HSE06 predicts that copper on the iron site in orthorhombic Li2FeBr4 (Cmmm, No. 65) (1/4 substitution) has a computed largest gap near EF of 2.481 eV, a computed energy gap between occupied and unoccupied states of 1.078 eV, a net spin magnetisation per cell of 13 μB and a largest local magnetic moment (spin contribution) of 3.700 μB.
BLYP gives clinoenstatite-type magnesium metagermanate a computed largest gap near EF of 2.843 eV and a computed energy gap between occupied and unoccupied states of 2.843 eV. As measured, MgGeO3 (Pbca) has an optical gap of 5.68 eV (polycrystal, 295 K, diffuse reflectance).
HSE06 predicts that tetragonal RbCuC2 (P42/mmc, No. 131) has a computed largest gap near EF of 3.087 eV and a computed energy gap between occupied and unoccupied states of 3.087 eV.
PBEsol0 predicts that In2GaN3 (Cc) has a computed largest gap near EF of 1.941 eV and a computed energy gap between occupied and unoccupied states of 1.941 eV.